DFT results

PBE gives Sr2MnTiO6 [Fm-3m] a magnetic moment of 0.00 μB per atom.
r2SCAN+U+rVV10 predicts that TlNiCl3 [R-3m] has a largest atomic moment of 1.66 μB, a magnetisation of 0.00 T and a lead of parallel spins over the best other order of -53 meV per magnetic atom.
PBE predicts that CsRbAu2 [P63/mmc] has a magnetic moment of 0.00 μB per atom.
HSE06 gives LaThPSe3 [P21/m] a calculated least direct gap of 0.41 eV.
r²SCAN gives Ca3Al4Si2 [P-62m] a magnetic moment of 0.00 μB per atom.
r²SCAN predicts that KPbBi [Imm2] has a formation energy of -0.38 eV per atom.
PBE gives Cs6RbPdTe2 [P1] a density of 3.38 g/cm³, an energy above competing phases of 46 meV/atom and a cohesive energy of 1.94 eV/atom.
r²SCAN predicts that Ba7NiIn2 [Imm2] has a density of 4.06 g/cm³, an energy above competing phases of 114 meV/atom, a cohesive energy of 2.54 eV/atom and a states at Fermi level of 0.78 per eV per atom.
a Pourbaix diagram (r2SCAN+rVV10, with tabulated energies of ions and oxides) predicts that Tl2Cd3Se4 [P-3m1] has a largest share of its atoms other than O and H that dissolve or leave as gas at pH 7 from −0.7 to 0.7 V of 100 %, a volume of the solids with oxygen that it turns into where it is least stable at pH 7 from −0.7 to 0.7 V, over its own of 0.0 and a largest driving force to decompose in water at pH 7 from −0.7 to 0.7 V of 0.50 eV per atom.
r²SCAN predicts that ScMn2Fe4Ga2Ge2Si2 [Immm] has a volume of 13.3 Å³ per atom.
r²SCAN predicts that NbSi2N4 [P63/mmc] (remark: the magnetic order is undecided) has a largest atomic moment of 0.39 μB, a magnetisation of 0.15 T, a size of the spin polarisation at Fermi level of 60 % and a lead of parallel spins over the best other order of 0.0 meV per magnetic atom.
r²SCAN gives TaBe4C3 [R-3m] a magnetic moment of 0.00 μB per atom.